First-principles data

Na18LiSr2Mg19RhBi19 (space group P1) | r²SCAN+rVV10 | rigidity modulus: 16 GPa | E-modulus: 39 GPa
GeSe3Zn (space group P2221, no. 17), As substituting for Se (As_Se) | the study of a defect (r²SCAN, along one configuration coordinate) | full width at half maximum of the defect emission at 300 K: 0.27 eV | defect electron-phonon coupling strength (Huang-Rhys S): 7.2
calcium ferrite-type CaAl2O4 (space group Pnma, no. 62) | HSEsol | volume per atom: 9.2 Å³/atom [expt.: CaAl2O4 (P21/c): volume = 12.73 Å³/atom (diffraction)]
Cu11ZnGa4 (space group Pmm2), (001) surface | RPBE (remark: relaxed again to a volume 8% larger than its try's) | hydrogen adsorption energy calculated with the RPBE functional: -0.05 eV | adsorption energy of CH3 calculated with the RPBE functional: 0.90 eV | DFT-RPBE adsorption energy of atomic hydrogen minus that of CH3: -0.95 eV
hcp gadolinium metal | r2SCAN | ΔHf: 0.00 eV/atom
RbKCuVSe4 (space group F222) | HSE06 | calculated direct gap Eg^dir: 2.14 eV
Ag3SbS4 (space group C2), (001) surface | r²SCAN+rVV10 | E_surf: 0.42 J m-2
Hf(CN2)2 (space group P42/mnm) | r2SCAN | calculated direct gap Eg^dir: 2.53 eV
LaMoN3 (space group R3c, no. 161) | HSE06 | calculated direct gap Eg^dir: 2.35 eV
Tm2CS (space group R-3m) | HSE06 (remark: 4f levels left out) | calculated direct gap Eg^dir: 0.69 eV
Bi12MnGa11O48 (space group Cmmm) | HSE06 | D_calc: 8.10 g/cm^3 | formation energy ΔEcp relative to the most competing phases: 130 meV atom⁻¹
(100)-oriented Pt3W surface (space group C2/m, no. 12) | r2SCAN | electron work function: 5.09 eV
As6K3Ni5Zn (space group Imm2, no. 44) | r²SCAN+rVV10 | bulk elastic modulus: 41 GPa
HfIrZn (space group Cmcm, no. 63) | r2SCAN | magnetic moment per atom: 0.00 μ_B/atom
LiRhCdSn (space group F-43m) | RPBE | hydrogen adsorption energy calculated with the RPBE functional: -0.10 eV
SbScTi (space group I4/mmm, no. 139) | r²SCAN+rVV10 | largest atomic magnetic moment: 0.77 μB | μ_0M_s: 0.00 T | absolute spin polarisation at the Fermi level: 0.00 % | magnetic energy difference ΔE = E_other − EFM (lowest-energy other order): -17 meV per magnetic atom